SiGe (space group R-3m) was studied in PET-MAD-S 1.6 (machine-learned potential), where its volume equals 21.4 A^3/atom.

Experimentally, Mg (P63/mmc) has a volume of 23.24 Å³/atom (diffraction). Within vdW-DF-cx, alpha-Mg is found to have a volume of 22.9 A^3/atom.

Ba₃ZrTi₂O₉ (space group P4/mmm) (under biaxial strain of -3.6% in the (001) plane, other dimensions fixed) was studied in rigid-ion Morse (force field), where its elastic strain energy equals 49.03 meV atom⁻¹ and its average in-plane stress (tensile positive) equals -17.91 GPa.

Within HSE06@PBE, PbSiO4 (space group I41md) is found to have a calculated lowest direct bandgap of 1.990 eV.

GeSiCSn (space group Pmm2) was studied in DFT-PBE, where its ΔEf equals 0.43 eV/atom.

TaW₂MoS₈ (space group Pmm2) (ε_[100] = -3%, uniaxial) was studied in GFN1-xTB (tight binding), where its volume equals 16.6 A^3/atom.

TiV2W3N6 (space group Imm2) (-1.5% uniaxial strain along [001]) was studied in DFT-r2SCAN, where its calculated band gap equals 0.00 eV.

Within DFT-PBEsol, Mn₃Co₃Ga₂ (space group P4̄m2) is found to have an a of 3.545 Å, a unit-cell parameter c of 7.388 Å, a density of 8.604 g/cm³ and an average nearest-neighbour interatomic distance of 2.507 Å.

Within CHGNet 0.3.0+D3(BJ) (machine-learned potential), zinc-blende CuCl (-0.75% equibiaxial strain in (110)) is found to have an elastic strain energy of 0.670 meV atom⁻¹ and an average in-plane stress (tensile positive) of -0.703 GPa.

CdInAlO₄ (space group R3m) was studied in DFT-PBEsol (remark: without LO-TO splitting), where its highest optical phonon frequency at Γ equals 667 cm^-1.

Within rev-vdW-DF2, In₂AlPAs₂ (space group Imm2) ([010], [001] shear strain component = +1.5%) (remark: doubtful: the gap is so narrow that the bands may be inverted) is found to have an electron effective mass of 0.03 m_e.

WMo₂ (space group P3̄m1) (ε_[0001] = -1.5%, uniaxial) was studied in DFT-PBE, where its electronic density of states near the Fermi level (within about 0.2 eV) equals 0.561 states/eV per atom, its Fermi velocity averaged over the Fermi surface equals 7.413 10⁵ m/s, its elastic strain energy equals 3.629 meV atom⁻¹ and its uniaxial stress (tension positive) equals -4.914 GPa.